Calculated properties

| compound | symmetry | case | experiment | theory | remark | V/N [Å³ per atom] |
|---|---|---|---|---|---|---|
| Ge₂Si | P3̄m1, No. 164 | (0001) in-plane biaxial strain of +0.75% | - | PBEsol | - | 22.0 |
| Ni₄CaSiP₂ | P4/mmm, No. 123 | - | - | r2SCAN | - | 13.3 |
| Si₃Se₄ | Pbam, No. 55 | - | - | r2SCAN | doubtful: it relaxed to a cell whose proportions differ from the given one's by over 8% | 23.0 |
| Pd₃WMo₂Hf₆ | Cmmm, No. 65 | - | - | SevenNet-l3i5 (machine-learned potential) | - | 18.3 |
| AgAuCaBa | F4̄3m, No. 216 | - | - | PET-OMat-S (machine-learned potential) | - | 29.8 |
| 33R-carborundum | - | (0001) in-plane biaxial strain of +3% | unstrained SiC (P3m1): volume = 10.34 Å³/atom (diffraction) | r2SCAN | - | 10.9 |
| InSc₂N₃ | P3̄m1, No. 164 | (0001) in-plane biaxial strain of -2.4% | - | TM | - | 11.4 |
| AuNaS₂ | P4/mbm, No. 127 | - | - | BEEF-vdW | - | 22.1 |
| Sb₂Se₂Te | R3m, No. 160 | uniaxial strain ∥ [11̄00]: -1.2% | unstrained Sb2Se2Te (R3m): volume = 28.79 Å³/atom (diffraction) | SevenNet-l3i5+D3(BJ) (machine-learned potential) | - | 27.6 |
| RhNi₃Ta₂ | R3̄m, No. 166 | - | - | r²SCAN-L | - | 13.5 |
| ZnCaLi₂Rb₂Se₄ | C222, No. 21 | - | - | r2SCAN | - | 27.7 |
| ScRbGeBr₂Cl₄ | C2, No. 5 | - | - | vdW-DF-cx | - | 31.6 |
| Sn5Ge4Si | Imm2 | - | - | vdW-DF-C09 | - | 29.0 |
| Al₂Zr₃Sc | P4̄m2, No. 115 | - | - | r2SCAN | - | 21.5 |
| Sr2BiSbO6 | R-3 | - | - | r2SCAN | - | 14.8 |
| InAuMg₂ | P4/mmm, No. 123 | - | - | r²SCAN+rVV10 | - | 19.3 |
| AgSbF₆ (silver hexafluoroantimonate(V)) | R3̄, No. 148 | - | AgSbF6 (Ia-3): volume = 14.93 Å³/atom (diffraction) | BLYP | - | 18.4 |
| Bi₂Ag₃K₃ | R3̄m, No. 166 | - | - | r²SCAN+D3(BJ) | - | 30.9 |
| Rh₃Ta | R3̄m, No. 166 | - | Rh3Ta (Pm-3m): volume = 14.38 Å³/atom (diffraction) | PBEsol | - | 14.2 |
| Ga₃NiLa | I4mm, No. 107 | - | - | PBEsol | - | 18.3 |
| β-TaNO | P2₁/c, No. 14 | - | volume = 10.76 Å³/atom (diffraction) | optB86b-vdW | - | 10.8 |
| Cu₂PtSc₃ | P2/m, No. 10 | - | - | SevenNet-l3i5 (machine-learned potential) | - | 17.6 |
| ZnNaCsO₂ | C2/c, No. 15 | - | - | PBEsol | - | 16.4 |
| Mg₃BaSe₄ | P6₃/mmc, No. 194 | - | - | SevenNet-0 (machine-learned potential) | - | 24.4 |